[MEAM (force field)] Ag2Cu3 in P4/mmm: bulk modulus B = 131 GPa
[r2SCAN] NbIr3 in P63/mmc: bulk modulus B = 338 GPa
[PBEsol] ScSbTe3 in Pnma: bulk modulus B = 32 GPa
[PBEsol] RbCdInI5Br in P1: bulk modulus B = 11 GPa
[PET-OMat-S (machine-learned potential)] BaAl2Sn2 in I4/mmm: bulk modulus B = 37 GPa
[PBEsol] Pt2NiZn in I4/mmm: bulk modulus B = 225 GPa
[MACE-MPA-0 (machine-learned potential)] Y6Ga2SeS11 in Cm: bulk modulus B = 62 GPa
[SevenNet-l3i5 (machine-learned potential)] Hf2PdSi2 in Immm: bulk modulus B = 165 GPa
[PBEsol] Hf4AlC3 in P63/mmc: bulk modulus B = 178 GPa
[SevenNet-l3i5 (machine-learned potential)] MgZn2SSe2 in Cm: bulk modulus B = 56 GPa
[r2SCAN] infinite-layer barium cuprate: bulk modulus B = 112 GPa; vs experimental value: BaCuO2 (Im-3m): bulk modulus 114 GPa
[SevenNet-l3i5 (machine-learned potential)] PbSn2HgTe4 in P2/m: bulk modulus B = 38 GPa
[rVV10] ordered W0.6Mo0.4S2 in Cm: bulk modulus B = 59 GPa
[r2SCAN] ordered Sc0.5In0.5N in Pmc21: bulk modulus B = 142 GPa
[PBEsol] BaCdOS in P63mc: bulk modulus B = 57 GPa
[SevenNet-0 (machine-learned potential)] 3R-silver gallium oxide: bulk modulus B = 128 GPa; vs experimental value: bulk modulus 172 GPa (delafossite, powder, high-pressure X-ray diffraction)
[MACE-MPA-0 (machine-learned potential)] MgNb3O8 in Cm: bulk modulus B = 139 GPa
[PET-OMat-S (machine-learned potential)] Ta2WMo8 in C2/m: bulk modulus B = 245 GPa
[PBEsol] Ra2TeH2 in I4/mmm: bulk modulus B = 31 GPa
[PBEsol] KLaTa2O6 in Fm-3m: bulk modulus B = 210 GPa
[PBE0+SOC] In4SiCS2 in I-42m: bulk modulus B = 71 GPa
[PBEsol] YCo2Zn in R3m: bulk modulus B = 101 GPa
[r2SCAN] Ti2FeIr in P4/mmm: bulk modulus B = 191 GPa
[r2SCAN] Mn6CN2 in P-31m (remark: doubtful): bulk modulus B = 176 GPa
[PBEsol] V5MoFe2 in I4/mmm: bulk modulus B = 239 GPa
[PET-OMAD-S (machine-learned potential)] Ir3Zn in I4/mmm: bulk modulus B = 316 GPa
[MACE-MPA-0 (machine-learned potential)] La2Cu5PdNi4 in Cmmm: bulk modulus B = 109 GPa
[PET-OMAD-S (machine-learned potential)] Ti6In6P2N in C2/m: bulk modulus B = 89 GPa
[PBEsol] BaAl2Se2Te2 in Cccm: bulk modulus B = 26 GPa
[PET-OMat-S (machine-learned potential)] Ni2Sn2Sb in P21/m: bulk modulus B = 82 GPa
[MACE-MPA-0 (machine-learned potential)] IrRhZnIn in P-43m: bulk modulus B = 165 GPa
[PET-MAD-S 1.6 (machine-learned potential)] dihafnium silicide in P-62m: bulk modulus B = 129 GPa